First-principles data

Task: estimate the r2SCAN+rVV10 result for tetragonal Sr2CaPBi (P4/mmm).
Answer: cell volume per atom 36 Å³/atom

Q: What does WC give for orthorhombic MgMn2SeTe2 (Immm) (remark: not the ground state)?
A: The electronic density of states near the Fermi level (within about 0.2 eV) is 0.339 states/eV per atom, the spin polarization ratio near the Fermi energy is -18.30 % and the maximum site-projected spin moment is 4.502 Bohr magnetons.

Q: What does PBEsol give for BaBiSe2F (P4/nmm) (remark: doubtful)?
A: The harmonic mean of the directional hole effective masses is 1.421 mₑ.

Task: estimate the r²SCAN result for monoclinic Cd3SbI3 (Pm).
Answer: θ_D from the mean sound velocity 106.5 K

Q: What does r²SCAN give for hexagonal GdCu2Al3 (P6/mmm)?
A: The total magnetic moment per atom is 1.2 μ_B/atom.

Task: estimate the r²SCAN result for monoclinic Pt4CoNiCu8 (P2/m).
Answer: electronic density of states near the Fermi level (within about 0.4 eV) 0.484 states/eV per atom, spin polarization ratio near the Fermi energy -27.87 % and maximum site-projected spin moment 1.959 Bohr magnetons

Task: estimate the r2SCAN+D3(BJ) result for orthorhombic BaAgLiSe2 (Cmme) (remark: doubtful).
Answer: harmonic mean of the directional hole effective masses 0.731 mₑ

Task: estimate the PBEsol result for BeHg4Se5 (I-4).
Answer: single-crystal elastic constant C44 26.78 GPa, Poisson's ratio ν_H in the Hill approximation 0.349, polycrystalline longitudinal sound velocity 3.224 km/s, speed of sound (shear waves, polycrystal) 1.551 km/s and θ_D from the mean sound velocity 175.4 K

Task: estimate the PBEsol result for monoclinic W3CrO12 (Cm) (under an applied pressure of 5 GPa).
Answer: cell volume per atom 13 Å³/atom

Q: What does PET-OMat-S (machine-learned potential) give for tetragonal Rh4CuAl5 (P4/mmm)?
A: The cell volume per atom is 13 Å³/atom.

Q: What does PET-OMat-S (machine-learned potential) give for pyrochlore-type indium disilicate (under an applied pressure of 10 GPa)?
A: The cell volume per atom is 9 Å³/atom.
As measured, In2Si2O7 (C2/m) at ambient pressure has a volume of 11.89 Å³/atom (300 K, diffraction).

Q: What does PET-OMat-S (machine-learned potential) give for cubic W2MoNi (Fm-3m)?
A: The single-crystal elastic constant C11 is 202.2 GPa, the single-crystal elastic constant C12 is 251.1 GPa and the single-crystal elastic constant C44 is 128.2 GPa.

Task: estimate the optB88-vdW result for tetragonal Ta4Ir5P5 (I-4) (under an applied pressure of 6 GPa).
Answer: computed minimum direct band gap 1.053 eV

Task: estimate the r2SCAN+D3(BJ) result for monoclinic C14H8Se2 (P2_1/c) (biaxially strained by +1% in the (100) plane).
Answer: harmonic mean of the directional hole effective masses 3.178 mₑ

Q: What does PBEsol give for BaLaFeSnO6 (Pc) (spins ferromagnetic)?
A: The total magnetic moment per atom is 0.5 μ_B/atom.

Task: estimate the HSE06 result for triclinic Sn4Ge4SeSTe6 (P-1) (biaxially strained by +1.2% in the (001) plane).
Answer: computed bandgap energy 0.4 eV

Task: estimate the PBEsol result for orthorhombic HfSi3C4 (Amm2).
Answer: bulk modulus B 192 GPa

Task: estimate the PBE+U result for tetragonal KFe4F13 (I-4).
Answer: cell volume per atom 12 Å³/atom

Q: What does LDA give for trigonal SnZr3S4Se4 (P3m1)?
A: The electronic density of states near the Fermi level (within about 0.4 eV) is 0.193 states/eV per atom.

Task: estimate the PET-MAD-S 1.6 (machine-learned potential) result for orthorhombic titanium (Cccm).
Answer: cell volume per atom 17 Å³/atom
Measurements on Ti (P63/mmc) find a volume of 17.64 Å³/atom (diffraction).

Task: estimate the PBEsol result for tetragonal CoPtAs (P4/nmm).
Answer: cell volume per atom 14 Å³/atom

Q: What does HSE06 give for MgHfN2 (P3m1) (-0.5% biaxial strain in the (11-20) plane)?
A: The lattice strain perpendicular to the (11-20) planes is 0.287 %.

Q: What does TASK give for orthorhombic La4PdAg3 (Pmm2)?
A: The electronic density of states near the Fermi level (within about 0.2 eV) is 0.742 states/eV per atom.

Task: estimate the HSE06 result for VCu3 (Fm-3m).
Answer: bulk modulus B 158 GPa